Calculated properties

At the DFT-LDA level, tetragonal EuTiO₃ [I4/mcm] ((001) plane strained biaxially by +1.2%) shows a cell parameter a of 5.433 Å, a lattice constant c of 7.715 Å, a mass per unit volume of 7.229 g/cc, a mean NN distance of 2.049 Å, a minimum first-shell coordination distance d_min of O of 1.929 Å and a longest O–neighbour distance in the first coordination sphere of 1.956 Å. When unstrained EuTiO3 (perovskite type, Pm-3m) is measured, the density is 6.952 g/cm³ (X-ray cell volume). When unstrained EuTiO3 (tetragonal perovskite, I4/mcm) is measured, a = 5.512, c = 7.816 Å (100 K, synchrotron powder XRD).